1. Si₅Ge₃ (space group P4̄3m), uniaxially strained by -2.25% along [110]: Tersoff (force field) (remark: without LO-TO splitting) highest phonon wavenumber at q = 0 (without LO–TO splitting) 511 cm⁻¹
2. chalcopyrite CuInSe₂ (space group I4̄2d), under +1.5% shear between [100] and [001]: PET-OMat-S (machine-learned potential) E_strain 0.520 meV atom⁻¹, shear stress 0.439 GPa
3. BaZrIr₆Si₄ (space group P6/mmm): DFT (PBEsol) DOS within ~0.4 eV of EF 0.408 states/eV per atom
4. Sb₃B₅As₈ (space group Pm): DFT (PBE) calculated band-gap energy 0.00 eV
5. CoNi₂Si₆ (space group I4/mmm), biaxially strained by +0.5% in the (110) plane: SevenNet-l3i5 (machine-learned potential) mean atomic volume 13.1 Å3/atom
6. CuSb2GaTe5 (space group P3m1): rSCAN DOS within ~0.2 eV of EF 0.239 states/eV per atom
7. ZnCdPb₂O₄ (space group P4mm): r2SCAN+rVV10 ρ 8.559 g/cm^3, nearest-neighbor distance averaged over all atoms 2.179 Å, cell parameter a 3.993 Å, c 7.984 Å, average nearest-neighbor distance at the 4-coordinate Zn site 2.037 Å
8. zinc-blende SiGe (space group F-43m), -0.8% biaxial strain in the (110) plane: PET-MAD-S 1.6 (machine-learned potential) (remark: without LO-TO splitting) highest phonon wavenumber at q = 0 (without LO–TO splitting) 420 cm⁻¹; vs measured: Si0.5Ge0.5 (diamond-type random alloy, Fd-3m): highest zone-centre phonon 490 cm⁻¹ (film, 300 K, Raman scattering)
9. LiCuTi₄S₈ (space group F4̄3m), uniaxially strained by -2% along [111]: DFT (PBE) (remark: doubtful) DOS within ~0.4 eV of EF 0.487 states/eV per atom
10. KBaZrNbO6 (space group F-43m), on the lattice of KBaTiNbO6: rSCAN calculated minimum direct energy gap 2.947 eV
11. PbTi₂GeO₆ (space group P4mm): DFT (PBEsol) (remark: doubtful: the cell is unstable against strain in DFT) second-order elastic constant C11 243.7 GPa, second-order elastic constant C12 47.17 GPa, second-order elastic constant C13 59.65 GPa, second-order elastic constant C33 46.45 GPa, second-order elastic constant C44 23.37 GPa
12. ScBN₂ (space group P6̄m2), in the unit cell of AlBN₂: rVV10 DOS within ~0.2 eV of EF 0.444 states/eV per atom